LAK predicts that ordered ZrTiGe0.5Si0.5 in #99 has a density of states within about 0.4 eV of the Fermi energy of 0.751 states/eV per atom.

PET-MAD-S 1.6 (machine-learned potential) predicts that the (11-20) surface of Rb4SeTe in R-3m (8.7 Å film) has a surface energy γ of 0.24 J/m².

HSE12+SOC predicts that ordered In0.8Ga0.2As0.6Sb0.4 in #160 (remark: doubtful: the gap is so narrow that the bands may be crossed or inverted) has a calculated energy gap of 0.10 eV.

r²SCAN+SOC gives a neutral vacancy on the zirconium sublattice (V_Zr) in Sc3Zr in #12 (scandium-rich, 32 atoms/cell) an E_f of 1.80 eV.

r²SCAN predicts that a neutral Ag vacancy (next to 9 Ag and 3 Au) in Au3Ag7Al in P3 (33-atom cell, from the pure elements) has an E_f of 0.62 eV.

PBEsol gives the (001) surface of ordered Hf0.5Ti0.5WO4 in #71 (10.3 Å thick film) (remark: doubtful: this method may have relaxed the cell to another structure than the given one) a workfunction of 4.26 eV.

v2-sregTM gives PdAsS in #198 a density of states within about 0.4 eV of the Fermi energy of 0.443 states/eV per atom.

r²SCAN gives the (110) surface of CsO in #64 (15.9 Å thick film) an ionization potential of 2.04 eV.

HSE06 predicts that the (001) surface of Ti2VO6 in Pnnm (12.4 Å film) has a maximum local spin moment of 0.816 μ_B.

PBEsol gives the (11-20) surface of KLaS2 in R-3m (12.7 Å film) a surface energy γ of 0.71 J/m².

HISS predicts that ordered Cd0.2Zn0.8O in #44 has a calculated width of the largest electronic gap close to EF of 2.856 eV and a calculated gap between the highest occupied and lowest unoccupied levels of 2.856 eV.

r²SCAN predicts that SrMg6Al2 in #123 has a calculated energy gap of 0.00 eV.

HSE06 predicts that a (10-10) slab of PbSnS2 (slab thickness ca. 8 Å, Miller indices {211} in the underlying cubic lattice, Sr substitution at the outermost Pb positions) has an EA of 2.75 eV.

PET-OMat-S (machine-learned potential) gives alpha-Zr2N2S an average volume per atom of 14.7 Å³ per atom. Measurements on it find a volume of 14.43 Å³/atom (diffraction).

HSE06 predicts that the (100) surface of Rh4CoNi5 in #12 (12.8 Å thick film) (remark: doubtful: it includes the strain energy of another functional's geometry) has a surface energy γ of 1.76 J/m².

r²SCAN+D3(BJ)-ATM gives the (010) surface of Mo6Ag in Fmmm (11.0 Å film) a surface energy γ of 2.85 J/m².